Nb2TiMo4 in R3m was studied in SevenNet-l3i5 (machine-learned potential), where its B_0 equals 209 GPa.
CdKO2Rb in #107 was studied in PET-MAD-S 1.6 (machine-learned potential), where its B_0 equals 32 GPa.
Within SevenNet-0 (machine-learned potential), CaRuS6Sr2 in #87 is found to have a B_0 of 61 GPa.
Within GGA-PBEsol, BiN2SbSr6 in #225 is found to have a B_0 of 49 GPa.
Within HSE12s, Ir5Pt in #65 is found to have a B_0 of 382 GPa.
Ta3TiV2C6 in P3m1 was studied in PET-OMAD-S (machine-learned potential), where its B_0 equals 289 GPa.
Cu3GeIn2 in #191 was studied in MACE-MPA-0 (machine-learned potential), where its B_0 equals 77 GPa.
Within GGA-PBEsol, AlPt2 in #36 is found to have a B_0 of 211 GPa.
Within PET-OMAD-S (machine-learned potential), fcc calcium is found to have a B_0 of 18 GPa. Experiment gives it a bulk modulus of 17.6 GPa.
In2AlNAs2 in I-4m2 was studied in HSE, where its B_0 equals 83 GPa.
Within GGA-PBEsol, AlInLaSr in #99 is found to have a B_0 of 41 GPa.
AuLaSi in #186 was studied in GGA-PBEsol, where its B_0 equals 95 GPa.
Within PET-OMAD-S (machine-learned potential), CaIrZn in #74 is found to have a B_0 of 113 GPa.
Fe4InTi6Zn in #139 was studied in MACE-MPA-0 (machine-learned potential), where its B_0 equals 126 GPa.
Within r²SCAN, LuSbTe in I4/mmm is found to have a B_0 of 67 GPa.
CdHg2MgTe4 in #121 was studied in PET-OMAD-S (machine-learned potential), where its B_0 equals 37 GPa.
Within GGA-PBEsol, Ag6TeO6 in R-3 is found to have a B_0 of 69 GPa.
Within GGA-PBEsol, magnesium cyanamide in #194 is found to have a B_0 of 104 GPa.
IrLaSr in #156 was studied in PET-MAD-S 1.6 (machine-learned potential), where its B_0 equals 28 GPa.
YScPdAg in Amm2 was studied in GGA-PBEsol, where its B_0 equals 87 GPa.
Br4ClILa2 in #38 was studied in HSE (remark: doubtful: it relaxed to a cell whose proportions differ from the given one's by over 8%), where its B_0 equals 9 GPa.
α-tin monosulfide (at 3 GPa) was studied in GGA-PBEsol, where its B_0 equals 57 GPa. Experimentally, SnS (Pnma) has a bulk modulus of 36.6 GPa (synchrotron powder XRD under pressure).
BiBr6CsNa2 in #146 was studied in GGA-PBEsol, where its B_0 equals 13 GPa.
AsAuO2 in #11 was studied in GGA-PBEsol, where its B_0 equals 39 GPa.